r2SCAN run on Mn5Ga3 (space group P4/mmm) finished: net magnetic moment = 0.00 μB/atom
r2SCAN+U run on BaNd2CoO5 (space group Immm) finished: density = 6.94 g/cm³, energy above competing phases = -28 meV/atom
r2SCAN run on MnCo3Ge2 (space group Pmma) finished: bulk modulus = 170 GPa
r2SCAN+U run on Li4Ni3Sn5O16 (space group P1) finished: shear modulus = 70 GPa, Young's modulus = 180 GPa
r2SCAN run on Tb2MgNi2Cd2 (space group Cmmm) finished: bulk modulus = 66 GPa
BEEF-vdW, on RPBE's structures run on HfNiBi (space group Pmma), (001) surface finished: adsorption energy of H by BEEF-vdW = 0.54 eV, adsorption energy of Cl by BEEF-vdW = 0.02 eV, adsorption energy of H less that of Cl by BEEF-vdW = 0.53 eV
HSE06 run on Ca8TiSn15O40 (space group Cm) finished: calculated band gap with spin-orbit coupling = 3.47 eV, density = 5.14 g/cm³, energy above competing phases = 84 meV/atom
HSE06 run on ZrCoBi (space group F-43m) finished: calculated least direct gap = 2.27 eV, calculated band gap with spin-orbit coupling = 1.25 eV
r2SCAN run on Ca2SiSe4 (space group Pnma), (210) surface finished: surface energy = 0.55 J/m2
r2SCAN+rVV10 run on PbGe3S4 (space group Pm) finished: shear modulus = 24 GPa, Young's modulus = 59 GPa
r2SCAN run on AuGa (space group Pnma) finished: shear modulus = 28 GPa, Young's modulus = 76 GPa
HSE06 run on Hg3Cd8RuTe12 (space group P1) finished: calculated band gap = 0.17 eV
r2SCAN run on Nd2GaTe (space group Cmcm) finished: density = 6.86 g/cm³, energy above competing phases = 18 meV/atom, states at Fermi level = 0.52 per eV per atom
r2SCAN run on Ho5Tl3 (space group P63/mcm), (11-22) surface finished: work function = 3.39 eV
r2SCAN run on Dy3SiS2 (space group Immm) finished: volume = 22.4 Å³/atom
r2SCAN run on InSiSe3 (space group P-31m) finished: shear modulus = 14 GPa, Young's modulus = 35 GPa
r2SCAN+rVV10 run on Na3OBr (space group Pm-3m) finished: volume = 18.4 Å³/atom
r2SCAN run on Mg5Pd2 (space group P63/mmc) finished: volume = 18.8 Å³/atom; vs observed: volume 18.86 Å³/atom (diffraction)
r2SCAN+rVV10 run on MgCdTe2 (space group P-4m2), interstitial S finished: binding energy of one added S atom = -0.63 eV, volume that one added S atom takes up = 19.8 Å³, change of the cell's net moment with one S atom added = 0.00 μB
r2SCAN+rVV10 run on Cd2AuGaSe4 (space group I-42m) finished: net magnetic moment = 0.00 μB/atom
HSE06 run on Cs2ZnBr4 (space group Pnma) finished: calculated band gap = 5.16 eV
PET-MAD, in a cluster expansion on structures that the potential relaxed and DFT didn't run on AuIrTe4 (space group P2/m), pair: Au Ir finished: disordering temperature by a learned potential's cluster expansion = 2180 K, temperature of full disorder by a learned potential's cluster expansion = 2310 K, share of antisites at 1000 K by a learned potential's cluster expansion = 0.0 %, ordering energy by a learned potential's cluster expansion = 55 meV per atom
r2SCAN run on Zr6Al24C24O (space group P31m), spin-unpolarized finished: volume = 11.8 Å³/atom
r2SCAN run on KAgZrS3 (space group Cmcm) finished: density = 4.00 g/cm³, energy above competing phases = 38 meV/atom, cohesive energy = 4.39 eV/atom
r2SCAN run on Nb5Se4 (space group I4/m), (110) surface finished: work function = 3.73 eV
r2SCAN run on Gd4Co3Ga16 (space group P4/mmm) finished: formation energy = -0.50 eV/atom
PBEsol run on Ta5Si3N (space group P63/mcm), (10-12) surface finished: work function = 4.12 eV
r2SCAN run on Ca2In3Sn3 (space group Pmmm) finished: volume = 26.2 Å³/atom
r2SCAN run on MgNb15N20 (space group Cm), spin-unpolarized finished: density = 6.96 g/cm³, cohesive energy = 6.60 eV/atom, states at Fermi level = 0.124 per eV per atom
r2SCAN+rVV10 run on Ge7OsTe16 (space group I-4) finished: volume = 32.8 Å³/atom
RPBE run on Ba5Zn5In (space group P-6m2), (0001) surface finished: adsorption energy of N by RPBE = -0.57 eV
HSEsol run on CaCd8Zn7Te12Se4 (space group P1) finished: volume = 30.0 Å³/atom